Calculated properties

MoNbCN (space group Pmn2_1, orthorhombic) was studied in PBE, where its DOS near EF (about ±0.4 eV) equals 0.363 states/eV per atom and its energy relative to the P3m1 ordering with 25% unlike pairs equals 17.41 meV/atom.
Within PBEsol, RuSiS4 (space group Cmmm, orthorhombic) is found to have a cell volume per atom of 16.8 Å3/atom.
Within PBE, MgCdS2 (space group R-3m) (-2.4% uniaxial strain along [11-20], other dimensions held) (remark: without LO-TO splitting) is found to have a highest phonon wavenumber at q = 0 (without LO–TO splitting) of 282 cm⁻¹.
A two-dimensional crystal of Sn2ZrS6 was studied in PBEsol, where its calculated bandgap equals 0.90 eV.
GaCu2ScO4 (space group P-3m1, trigonal) (+1.5% biaxial strain in the (0001) plane) was studied in PBEsol, where its calculated minimum vertical band gap equals 1.398 eV.
Ga2InN3 (space group P3m1, trigonal) (-2% biaxial strain in the (0001) plane) was studied in GFN1-xTB (tight binding), where its strain energy per atom equals 6.607 meV/atom and its mean in-plane stress σ∥ (positive = tensile) equals -3.825 GPa.
Experimentally, Fe2Y (cubic, Fd-3m) has a saturation moment per atom of 0.967 μB (magnetization). Fe2Y (space group P6_3/mmc, hexagonal) was studied in PBE, where its net spin moment equals 0.97 μB per atom.
ordered IrSi0.25Ge0.75 (space group R3, rhombohedral) was studied in SevenNet-l3i5 (machine-learned potential), where its lowest zone-center optical phonon frequency (negative if imaginary) equals 61.05 cm⁻¹.
ordered GeS0.25Se0.75 (space group Pm, monoclinic) (-2.25% uniaxial strain along [010]) was studied in rev-vdW-DF2, where its lattice parameter along the a axis equals 4.470 angstrom, its b-axis length equals 3.753 angstrom, its lattice parameter c equals 10.87 angstrom, its ρ_calc equals 5.097 g/cm^3, its mean nearest-neighbour distance equals 2.533 angstrom and its shortest Ge–neighbor distance in the first coordination shell equals 2.447 angstrom.
ZrTaNb2N4 (space group P-6m2) was studied in PET-MAD-S 1.6 (machine-learned potential), where its lowest zone-center optical phonon frequency (negative if imaginary) equals 100.5 cm⁻¹.
Within r2SCAN, MgSnS2 (space group P4mm) is found to have a calculated minimum vertical band gap of 1.588 eV.
ZrCo2BaO6 (space group P4/mmm, tetragonal) was studied in PBEsol, where its formation enthalpy equals -1.96 eV per atom.
Within PBEsol, hcp Co (space group P6_3/mmc, hexagonal) (-1.6% biaxial strain in the (0001) plane) (remark: doubtful) is found to have a Fermi-surface average of vF of 3.566 10⁵ m/s and a strain energy per atom of 9.654 meV/atom.
Measurements on NaI (Fm-3m) find a volume of 33.90 Å³/atom (diffraction). Within PW91, NaI (space group Fm-3m, cubic) is found to have a cell volume per atom of 34.7 Å3/atom.
A two-dimensional crystal of Mo2WS6 was studied in PBEsol, where its calculated bandgap equals 1.75 eV.
Within optB88-vdW, CdTlAg4La2 (space group P4/mmm, tetragonal) is found to have a lowest zone-center optical phonon frequency (negative if imaginary) of -28.47 cm⁻¹.
Within SevenNet-l3i5 (machine-learned potential), Ba4SbNbS8 (space group C2/m, monoclinic) is found to have a compression modulus of 41 GPa.
Within HSE06@PBE, a two-dimensional crystal of ZrTe2O8 is found to have a calculated bandgap of 4.74 eV.
In the lab, TaMn2 (P63/mmc) shows a volume of 13.26 Å³/atom (diffraction). Within revTPSS, TaMn2 (space group P63/mmc) is found to have a cell volume per atom of 12.7 Å3/atom.
Within SevenNet-0 (machine-learned potential), NiPtMo6 (space group P4/mmm, tetragonal) (remark: doubtful: it relaxed to a cell whose proportions differ from the given one's by over 8%) is found to have a lowest zone-center optical phonon frequency (negative if imaginary) of -87.58 cm⁻¹.
As measured, Fe (Im-3m) has a bulk modulus of 160 GPa (approximate value). Within PBEsol, Fe (space group Fm-3m) is found to have a compression modulus of 327 GPa.
When unstrained NbLiO2 (P63/mmc) is measured, the volume is 9.66 Å³/atom (diffraction). NbLiO2 (space group P6_3/mmc, hexagonal) (+1% biaxial strain in the (11-20) plane) was studied in PBEsol, where its cell volume per atom equals 9.6 Å3/atom.
Within TPSS, TaWCN (space group Pmm2) (-2% biaxial strain in the (001) plane) is found to have a DOS near EF (about ±0.2 eV) of 0.093 states/eV per atom.
Zn2Mg2SeTe3 (space group Fmm2, orthorhombic) (-0.5% uniaxial strain along [100]) was studied in r2SCAN, where its longest Zn bond length in the first coordination shell equals 2.675 angstrom and its average strain perpendicular to the loading direction equals 0.139 %.
Within PBEsol, Cs2Pb2Cl3Br3 (space group P-4m2) (+1% biaxial strain in the (001) plane) is found to have a hole effective mass (harmonic mean over directions) of 0.162 m_0, a strain energy per atom of 1.222 meV/atom and a mean in-plane stress σ∥ (positive = tensile) of 0.563 GPa.
Within LDA, ordered Sc0.6In0.4N (space group I4/mmm, tetragonal) (remark: doubtful: the gap is so narrow that the bands may be inverted) is found to have a hole effective mass (harmonic mean over directions) of 0.487 m_0.
Within PBE, TiTaN2 (space group P-6, hexagonal) is found to have a DOS near EF (about ±0.4 eV) of 0.369 states/eV per atom.
Within LDA+U, La2FeScO6 (space group R-3) (remark: not the ground state) is found to have a maximum atom-resolved spin moment of 4.318 μB.
Within LDA, NiOsCl6 (space group C2) is found to have a formation enthalpy of -0.74 eV per atom.
Bi3SbTe6 (space group R3m) was studied in r²SCAN+D3(BJ), where its formation enthalpy equals -0.23 eV per atom.
In the lab, ZrO2 (Pca21) shows a volume of 11.28 Å³/atom (diffraction). ferroelectric orthorhombic ZrO2 was studied in rigid-ion Morse (force field), where its cell volume per atom equals 11.4 Å3/atom.
A two-dimensional crystal of FeMnBr4 (+4% uniaxial strain in its plane, at right angles to a shortest lattice vector, other dimensions held) was studied in PBE, where its total density of states (TDOS) at EF equals 0.787 states/eV per atom, its spin polarization ratio near the Fermi energy equals -100 % and its maximum atom-resolved spin moment equals 4.438 μB.